| formula | symmetry | system | functional | remark | result | observed |
|---|---|---|---|---|---|---|
| RhSeBr | P3m1 | on the lattice of RhTeBr | PBEsol+DMFT | - | calculated bandgap 1.04 eV | - |
| Sr2Mn2OSe2F2 | I4/mmm | spins ferromagnetic | PBEsol | - | unit-cell parameter a 4.054 Å; c 18.64 Å; crystal density 5.388 g cm⁻³; average nearest-neighbor distance 2.375 Å | - |
| CoB (cobalt monoboride) | I41/amd | - | RPA@r²SCAN | - | E_form -0.23 eV/atom | - |
| CrCu5As | P4/mmm | - | PET-OMat-S (machine-learned potential) | not the ground state; doubtful: it relaxed to a cell whose proportions differ from the given one's by over 8% | E_form 0.22 eV/atom | - |
| AgInS | Ima2 | - | rev-vdW-DF2 | doubtful: it relaxed to a cell whose proportions differ from the given one's by over 8% | N(E) within ~0.4 eV of EF 0.244 states/eV per atom | - |
| GaSc2N3 | Amm2 | - | PBEsol | - | mean atomic volume 12.5 Å³ per atom | - |
| CH7N7O4 | Pc | at 2 GPa | r²SCAN+D3(BJ) | doubtful | mh* (harmonic average over directions) 4.228 m₀ | - |
| SiCP2 | P21 | - | PBEsol | - | calculated bandgap 0.00 eV | - |
| ordered W0.125Mo0.875 | Fm-3m | - | BEEF-vdW | - | N(E) within ~0.2 eV of EF 1.325 states/eV per atom | - |
| Ca3ScAu4 | P4/mmm | -1.5% biaxial strain in the (001) plane | PET-MAD-S 1.6 (machine-learned potential) | - | strain energy Es 3.110 meV/atom; average of the two in-plane principal stresses (tension taken as positive) -1.481 GPa | - |
| BaCaAl4O8 | Pm | - | r2SCAN | - | optical transition energy (median) 12.36 eV | - |
| CrF6 (chromium hexafluoride) | R-3 | +1.5% biaxial strain in the (11-20) plane, other dimensions held | rev-vdW-DF2 | - | strain energy Es -0.753 meV/atom; average of the two in-plane principal stresses (tension taken as positive) 0.430 GPa | - |
| Hg2ZnSe2Te | I-4m2 | - | LDA | - | E_form -0.32 eV/atom | - |
| BaRhPb3 | I4mm | - | BEEF-vdW | - | E_form -0.35 eV/atom | - |
| TiFe6Ge4Si2 | P6/mmm | +1.5% uniaxial strain along [1-100] | PET-OMat-S (machine-learned potential) | - | strain energy Es 1.462 meV/atom; uniaxial stress σ (positive in tension) 2.459 GPa | - |
| WV2CN2 | I4/mmm | - | HSE06 | - | N(E) within ~0.4 eV of EF 0.603 states/eV per atom | - |
| Y2Re2CSi2 | C2/m | at 12 GPa | r2SCAN | - | unit-cell parameter a 10.65 Å; lattice parameter b 3.904 Å; c 6.744 Å; crystal density 9.177 g cm⁻³; average nearest-neighbor distance 2.247 Å; smallest first-neighbour distance of silicon 2.412 Å | - |
| ordered PbHgS0.5Se1.5 | P3m1 | - | HSE06 | - | calculated minimum direct band gap 1.194 eV | - |
| AgAlSTe | Cc | P1 order with 67% unlike pairs | HSE06@PBE | - | calculated bandgap 2.35 eV | - |
| ordered Mg0.25Zn0.25Hg0.5Te | I-42m | - | PET-MAD-S 1.6+D3(BJ) (machine-learned potential) | without LO-TO splitting | highest phonon wavenumber at q = 0 (without LO–TO splitting) 256 cm^-1 | - |
| RhMn3Ag2 | Amm2 | - | PBEsol | not the ground state | mean atomic volume 14.9 Å³ per atom | - |
| ScZr2As | Cmcm | - | LDA (VWN) | - | N(E) within ~0.2 eV of EF 1.024 states/eV per atom | - |
| Cr8Al | I4/mmm | - | r²SCAN-L | - | N(E) within ~0.2 eV of EF 0.733 states/eV per atom | - |
| tetragonal zirconium oxysulfide | - | - | PBEsol | - | elastic constant C33 314.4 GPa; elastic constant C44 99.80 GPa; Poisson's ratio (Voigt–Reuss–Hill average) 0.276; speed of sound (longitudinal, polycrystalline) 7.368 km/s; transverse sound velocity vt of the polycrystalline aggregate 4.100 km/s; θD from elastic constants 572.0 K | - |
| BaAuP | I-4m2 | - | HISS | - | mean atomic volume 25.6 Å³ per atom | - |
| Pd (palladium) | - | +1.5% biaxial strain in the (111) plane | r2SCAN | - | N(E) within ~0.2 eV of EF 2.159 states/eV per atom; Fermi velocity averaged over the Fermi surface 2.907 10⁵ m/s; strain energy Es 4.813 meV/atom; average of the two in-plane principal stresses (tension taken as positive) 3.445 GPa | - |
| C9H8BrNTe | P-1 | - | r²SCAN+D3(BJ) | - | mh* (harmonic average over directions) 2.598 m₀ | - |
| Ru2NiPtSi2 | P4/mmm | - | optB86b-vdW | - | lowest optical phonon frequency at Γ (imaginary shown as negative) 89.08 cm^-1 | - |
| anatase-type zirconia | I41/amd | - | PBEsol | - | calculated minimum direct band gap 4.118 eV | ZrO2 (monoclinic, P21/c): smallest direct gap 5.3 eV (electron energy loss spectroscopy) |
| HfSnO4 | P-3m1 | - | rev-vdW-DF2 | - | mh* (harmonic average over directions) 3.226 m₀ | - |
| Pt3Cu5 | Cmmm | - | PET-MAD-S 1.6 (machine-learned potential) | - | E_form -0.16 eV/atom | - |
| Co2AlSi2 | P-3m1 | -3% biaxial strain in the (0001) plane | AM05 | - | N(E) within ~0.2 eV of EF 0.259 states/eV per atom | - |